Within DFT-PBE, CsSnF3 (Pm-3m) is found to have a calculated energy band gap of 1.44 eV.
Within PBE0, SrAl2PbO6 (R32) (at 12 GPa) is found to have a calculated energy band gap of 1.80 eV.
Within HSE06@PBE, As2S3 (C2/m) is found to have a calculated energy band gap of 1.34 eV. Measurements on As2S3 (amorphous) find an optical gap of 2.4 eV (optical absorption and photoconductivity).
Within DFT (LDA), ZrTaNb4N6 (P3m1) is found to have a calculated energy band gap of 0.00 eV.
Within DFT-PBEsol, AlBN2 (R3m) (+2% biaxial strain in the (0001) plane) is found to have a calculated energy band gap of 3.12 eV.
ZnSiN2 (P2_1/c) (-1.5% biaxial strain in the (001) plane, other dimensions held) was studied in DFT (LDA), where its calculated energy band gap equals 3.69 eV.
GaAlN2 (R-3m) was studied in GW (G0W0 from PBE), where its calculated energy band gap equals 3.66 eV.
Within HSEsol, SnO2 (P6_222) (at 6 GPa) is found to have a calculated energy band gap of 3.37 eV. As measured, SnO2 (P42/mnm) at ambient pressure has a band gap of 3.5 eV (approximate).
Within LAK, Hf2Au3In3 (Amm2) is found to have a calculated energy band gap of 0.00 eV.
RuNiSi2 (P2_1) (+1.6% biaxial strain in the (100) plane) was studied in DFT-r2SCAN, where its calculated energy band gap equals 0.00 eV.
Within GFN1-xTB (tight binding), WMo3S5Se3 (Cm) is found to have a calculated energy band gap of 1.57 eV.
TlSe-type TlInS2 (+1.5% shear strain between [001] and [100]) was studied in HSE06@PBE, where its calculated energy band gap equals 1.42 eV. As measured, unstrained TlInS2 (C2/c) has a band gap of 2.2 eV (indirect).
Within DFT-r2SCAN, Cd3ZnSe4 (R-3m) is found to have a calculated energy band gap of 0.00 eV.
Within GW (G0W0 from PBEsol), GaAlO3 (R3) is found to have a calculated energy band gap of 6.20 eV. In experiments on GaAlO3 (alloy, R-3c), the band gap is 6.45 eV (film, XPS energy-loss onset).
Within PBE+D3(BJ), Zr2S2SeTe (P3m1) is found to have a calculated energy band gap of 0.00 eV.
Within DFT-PBE, Te (Pm-3m) (+1.5% shear strain between [110] and [001]) is found to have a calculated energy band gap of 0.00 eV. When unstrained Te (P3121) is measured, the band gap is 0.33 eV.